DFT results

YTiTaO6 in #8
functional: r2SCAN meta-GGA
ΔE_f: -3.46 eV atom⁻¹

CoZr2S4 in #8
functional: r2SCAN meta-GGA
highest magnetic moment on any atom: 1.55 μB
saturation magnetization: 0.09 T

Mn6Ir2Au2Al in I4/mmm
functional: r2SCAN meta-GGA
ΔE_f: -0.43 eV atom⁻¹

TaNCl in Pmmn, compare: mixture
functional: DFT (PBEsol)
GGA-PBEsol bandgap E_g: 0.00 eV

CsYHgSe3 in #63
functional: r2SCAN+rVV10
crystal density: 5.91 g/cm^3
energy relative to competing phases: -12 meV per atom
E_coh per atom: 3.79 eV atom⁻¹
experiment: density = 5.954 g/cm³ (orthorhombic, calculated from X-ray cell)

Cs4TaS4I in #26
functional: r2SCAN meta-GGA
ΔE_f: -1.55 eV atom⁻¹

LiFe2Pd6Ge4 in P6/mmm
functional: r2SCAN meta-GGA
net magnetic moment μ: 0.00 μB/atom

V6O13 in #12
functional: DFT (PBE)
net magnetic moment μ: 0.21 μB/atom

CdCrO4 in #63
functional: r2SCAN meta-GGA
ΔE_f: -1.71 eV atom⁻¹

SrGeF4 in Cmcm
functional: DD-r2SCANH with spin-orbit coupling
bandgap difference (lowest direct − fundamental, DD-r2SCANH): 0.92 eV

Ba2AgTeO6 in #139
functional: r2SCAN meta-GGA
highest magnetic moment on any atom: 0.37 μB
saturation magnetization: 0.00 T
ferromagnetic stabilization energy relative to the lowest competing magnetic order: -19.8 meV per magnetic atom

FePO4 in #21, compare: structure
functional: RPBE
RPBE equilibrium volume: 26.52 Å³ per atom
ΔE_f (RPBE): -1.738 eV atom⁻¹
RPBE max. site moment: 3.64 μB
experiment: FePO4 (P3121): volume = 13.73 Å³/atom (diffraction); FePO4 (heterosite, Pnma): formation enthalpy = -299.6 kcal/mol

hexagonal Li2O2 in P63/mmc
functional: HSE06 hybrid DFT
computed minimum direct band gap: 4.45 eV
experiment: optical gap = 3.0 eV (powder, 295 K, UV/Vis diffuse reflectance)

Mg2BN2Br in C2/c
functional: r2SCANh
ΔE_f: -1.28 eV atom⁻¹

RbClO4 in #12
functional: HSE06 hybrid DFT
computed bandgap: 7.72 eV

LiBa3Pd in #194
functional: r2SCAN+rVV10
ΔE_f: -0.21 eV atom⁻¹

Al3CrO6 in #148
functional: DFT (PBE)
atomic volume: 9.0 Å³ per atom

Li2CoF4 in #2
functional: r2SCAN meta-GGA
remark: the magnetic order is undecided
highest magnetic moment on any atom: 2.58 μB
saturation magnetization: 0.31 T
ferromagnetic stabilization energy relative to the lowest competing magnetic order: -12 meV per magnetic atom

CsGeI3 in #160
functional: rev-vdW-DF2
atomic volume: 42.2 Å³ per atom
experiment: volume = 42.79 Å³/atom (293 K, diffraction)

V3OsB4 in Pmm2
functional: DFT (PBE)
crystal density: 8.59 g/cm^3
energy relative to competing phases: 108 meV per atom
E_coh per atom: 6.81 eV atom⁻¹
density of states at the Fermi level: 0.64 per eV per atom

ZnBeSi2O6 in C2
functional: r2SCAN meta-GGA
crystal density: 3.08 g/cm^3
energy relative to competing phases: 30 meV per atom
E_coh per atom: 5.89 eV atom⁻¹

LaPtP in P-6m2
functional: DFT (PBEsol)
net magnetic moment μ: 0.00 μB/atom

NpBi in #123
functional: DFT (PBE)
computed bandgap: 0.00 eV

SrPtSb in #187
functional: r2SCAN meta-GGA
atomic volume: 27.0 Å³ per atom